First-principles data

Compound & Symmetry & Case & Method & Calculated band gap [eV] & experiment \\
\hline
MgCu2SiS4 & Pmn21 & +0.75% biaxial strain in the (100) plane & r²SCAN & 2.21 & unstrained MgCu2SiS4 (orthorhombic, Pmn21): band gap 3.2 eV \\
HfTiSSe$_{2}$Te & Pm & +4.5% shear strain between [001] and [010] & PBEsol+DMFT & 0.00 & - \\
InSbSe & Cm & - & TM & 1.04 & - \\
Ba$_{3}$TiO$_{5}$ & P$\bar{4}$3m & - & GW (G₀W₀@HSE06) & 4.02 & - \\
naphthalene (C$_{10}$H$_{8}$) & P2$_{1}$/c & - & DD-RSH-CAM & 5.43 & optical gap 3.9 eV (lowest singlet exciton) \\
TiRuPtAl & I$\bar{4}$m2 & - & HSE & 0.00 & - \\
CrHfF6 & I4/mmm & - & HSE & 3.32 & - \\
NiCu & Pm$\bar{3}$m & on the lattice of IrCu & optB88-vdW & 0.00 & - \\